First-principles data

ordered Sr₀.₅Ca₀.₅O (P4/mmm, No. 123) | DFT-LDA | V/N 14.9 Å3/atom
3R-NbSe₂ | optB88-vdW | V/N 23.0 Å3/atom [lab value: volume 21.62 Å³/atom (diffraction)]
ordered Ta₁.₅Nb₀.₅VN₃ (P321, No. 150), -1.6% (0001) biaxial strain | DFT (PBE) | V/N 10.5 Å3/atom
Te₂MoO₉ (P-3m1, No. 164) | DFT (PBE) (remark: doubtful) | V/N 13.8 Å3/atom
BeCd₂HgTe₄ (Pm, No. 6), +0.75% (010) biaxial strain | PET-MAD-S 1.6 (machine-learned potential) | V/N 31.9 Å3/atom
α-Sn, under 1.5 GPa | DFT-LDA | V/N 32.9 Å3/atom [lab value: Sn (Fd-3m) at ambient pressure: volume 34.19 Å³/atom (diffraction)]
ordered In₀.₅Ga₀.₅As₀.₅Sb₀.₅ (Pmm2, No. 25), under 4.5 GPa | PET-OMat-S (machine-learned potential) | V/N 27.5 Å3/atom
SrPbO₂ (Pma2, No. 28) | revPBE+D3(BJ) | V/N 17.9 Å3/atom
SbVS₄ (P-6m2, No. 187) | DFT-LDA (remark: doubtful) | V/N 18.2 Å3/atom
IrNi₂Cu (Pmmm, No. 47) | MACE-MPA-0 (machine-learned potential) | V/N 12.2 Å3/atom
NbAlN2 (P3m1) | DFT (PBE) | V/N 12.1 Å3/atom
KZnAs (P6₃mc, No. 186) | DFT (PBEsol) | V/N 28.6 Å3/atom [lab value: KZnAs (P63/mmc): volume 26.43 Å³/atom (diffraction)]